How well do first-principles methods describe ThGe (Fm-3m)?

Volume: experiment: 27.72 Å³/atom (diffraction) | calculated: DFT-PBEsol 27.17 Å³/atom; DFT-PBE 28.15 Å³/atom; r²SCANh 28.21 Å³/atom; DFT (r2SCAN) 28.27 Å³/atom; r²SCAN+rVV10 27.97 Å³/atom
Density: experiment: 9.17 g/cm³ (NaCl type, X-ray) | calculated: DFT-PBEsol 9.31 g/cm³; r²SCAN+rVV10 9.04 g/cm³; DFT (r2SCAN) 8.95 g/cm³; DFT-PBE 8.99 g/cm³; r²SCANh 8.97 g/cm³
Lattice constant a: experiment: 6.053 Å (diffraction); 6.033 Å (diffraction); 6.046 Å (diffraction) | calculated: DFT (r2SCAN) 6.09 Å